Q: What does r2SCAN+U give for O<sub>5</sub>TiW [P2<sub>1</sub>/c]?
A: The crystallographic density D<sub>x</sub> is 6.58 g/cm3 and the decomposition energy ΔE<sub>d</sub> (compound minus competing phases) is 29 meV/atom.

Q: What does HSE06+D3 give for ordered ZnSn<sub>0.5</sub>Si<sub>0.5</sub>P<sub>2</sub> [I-4]?
A: The calculated VBM–CBM gap is 1.99 eV.

Task: estimate the r2SCAN result for the CdGeRb<sub>2</sub>Te<sub>6</sub>Zn<sub>2</sub> (11-3) surface [C2/c] (remark: perhaps lowered by a distortion).
Answer: surface energy 0.29 J/m^2

Task: estimate the r2SCAN result for Er<sub>5</sub>InNi<sub>2</sub> [I4/mcm].
Answer: crystallographic density D<sub>x</sub> 9.40 g/cm3 and decomposition energy ΔE<sub>d</sub> (compound minus competing phases) 29 meV/atom

Task: estimate the r2SCAN+U result for beta-FeO<sub>4</sub>S.
Answer: wavenumber of the softest optical phonon 67 cm^-1

Q: What does anisotropic Eliashberg theory in r2SCAN give for C<sub>4</sub>LiTa<sub>4</sub> [I4/m]?
A: The anisotropic Eliashberg T<sub>c</sub> (r2SCAN) is 1.2 K.

Q: What does r2SCAN+rVV10 give for Bi<sub>4</sub>Li<sub>3</sub>MgSn<sub>4</sub>Y<sub>4</sub> [Amm2]?
A: The calculated VBM–CBM gap is 0.00 eV.

When Al2O6Sr3 (Pa-3) is measured, the band gap is 6.3 eV.
Q: What does HSE06 give for Al<sub>2</sub>O<sub>6</sub>Sr<sub>3</sub> [P2<sub>1</sub>2<sub>1</sub>2]?
A: The calculated smallest direct gap is 5.32 eV, the crystallographic density D<sub>x</sub> is 4.07 g/cm3 and the decomposition energy ΔE<sub>d</sub> (compound minus competing phases) is 4 meV/atom.

Task: estimate the r2SCAN result for the Al<sub>2</sub>As<sub>10</sub>Au<sub>3</sub>GaLi<sub>10</sub>Zn<sub>4</sub> (11-1) surface [C2].
Answer: surface energy 0.54 J/m^2

Q: What does r2SCAN give for wadsleyite (Mg<sub>2</sub>O<sub>4</sub>Si)?
A: The magnetization M is 0.00 μB per atom.

Task: estimate the r2SCAN+U result for LiNiO<sub>2</sub> [C2/m].
Answer: atomic volume 8.4 Å3/atom

Q: What does r2SCAN give for the Pd<sub>2</sub>Zr (103) surface [I4/mmm]?
A: The surface energy is 1.83 J/m^2.

Q: What does PBEsol give for Mn<sub>2</sub>SiW [Fm-3m]?
A: The shear modulus G is 142 GPa and the modulus of elasticity is 369 GPa.

Q: What does r2SCAN give for In<sub>2</sub>NNb<sub>2</sub> [P6<sub>3</sub>/mmc]?
A: The heat of formation is -0.54 eV per atom.

Measurements on As2Te3 (C2/m) find a volume of 28.25 Å³/atom (diffraction).
Q: What does r2SCAN+rVV10 give for As<sub>2</sub>Te<sub>3</sub> [P-3m1]?
A: The atomic volume is 28.6 Å3/atom.

Task: estimate the r2SCAN result for IrRh<sub>2</sub> [Immm].
Answer: calculated VBM–CBM gap 0.00 eV

Q: What does HSE06 give for AlCuO<sub>2</sub> [I-4m2]?
A: The calculated smallest direct gap is 4.45 eV.

Task: estimate the r2SCAN result for the LaOZn (10-17) surface [R-3m].
Answer: surface energy 0.73 J/m^2

Task: estimate the Meep, on r2SCAN+U with the gap of HSE06 result for AlCo<sub>3</sub>Cu<sub>4</sub>O<sub>8</sub> [R-3m] (gap: HSE06, wavelength: 248, period: 100, width: 28, height: 150).
Answer: extinction ratio of the wire-grid polariser at a wavelength of 248 nm 53.4 dB and optical transmission through the wire-grid polarizer (WGP) at 248 nm 47 %

Q: What does HSE06 give for As<sub>3</sub>GaO<sub>12</sub>TiTl<sub>2</sub> [Cc]?
A: The calculated smallest direct gap is 2.85 eV.

Q: What does r2SCAN give for Ag<sub>4</sub>Al<sub>3</sub>Zn [P-6m2]?
A: The shear modulus G is 35 GPa and the modulus of elasticity is 95 GPa.

Q: What does r2SCAN give for C<sub>3</sub>Cl<sub>4</sub>F<sub>4</sub>Sr<sub>4</sub>V<sub>3</sub> [Cmcm] (wavelength: 555, thickness: 200)?
A: The b* value is 2, the chroma in the L*a*b* color space is 2, the α<sub>sol</sub> (flat surface) is 76 %, the daylight transmittance at a film thickness of 200 nm is 3 %, the spectral width of the hyperbolic region is 0.04 eV and the polarised reflectance contrast ΔR at 555 nm is 0 points.

Q: What does r2SCAN give for Be<sub>6</sub>Cu<sub>5</sub>Li<sub>2</sub> [R-3m]?
A: The calculated VBM–CBM gap is 0.00 eV.

Task: estimate the rev-vdW-DF2 result for Ag8BrCl [Amm2].
Answer: heat of formation -0.12 eV per atom